Calculated properties

At the HSE06 level, AlIn<sub>4</sub>PAs<sub>4</sub> (100) [I-4m2] (8.4 Å thick film) shows a calculated E<sub>g</sub> of 1.69 eV.
Measurements on bulk PbSe0.5Te0.5 (alloy, Fm-3m) find a band gap of 0.3 eV (300 K, optical gap). According to r²SCAN, the (100) surface of Pb2SeTe [Pmn21] (4.5 Å film) has a calculated E<sub>g</sub> of 1.55 eV.
At the HSE06 level, In3GaAl4Sb3As5 [Pm] shows a calculated E<sub>g</sub> of 0.99 eV.
At the PBEsol level, Rh<sub>3</sub>GeBi<sub>2</sub> (100) [Cmc2<sub>1</sub>] (11.6 Å thick film) shows a calculated E<sub>g</sub> of 0.00 eV.
According to LDA, Pd<sub>3</sub>PtNi<sub>4</sub>Ge<sub>2</sub>Ti<sub>2</sub> [I4mm] has a calculated E<sub>g</sub> of 0.00 eV.
According to HSEsol, a (001) film of SrS (about 15 Å thick, with Zn for the outermost Sr) has a calculated E<sub>g</sub> of 0.99 eV.
According to HSE06, GaIn<sub>4</sub>As<sub>2</sub>Sb<sub>3</sub> (100) [Imm2] (8.9 Å thick film) has a calculated E<sub>g</sub> of 1.23 eV.
According to HSE03, the (11-20) surface of Ti3WAl2C2 [P3m1] (6.0 Å film) has a calculated E<sub>g</sub> of 0.00 eV.
In experiments on bulk TaV2 (C14, P63/mmc), the band gap is 0 eV (a metal, no gap). At the HSE06 level, the (10-10) surface of TaV2 [P63/mmc] (8.7 Å film) shows a calculated E<sub>g</sub> of 0.00 eV.
At the HSE06 level, MnMoV<sub>6</sub> [P4/mmm] shows a calculated E<sub>g</sub> of 0.00 eV.
According to r²SCAN, Cs5AuO2Te [P4/mmm] has a calculated E<sub>g</sub> of 1.36 eV.
At the HISS level, CuRhScSi<sub>2</sub> [I-4m2] shows a calculated E<sub>g</sub> of 0.00 eV.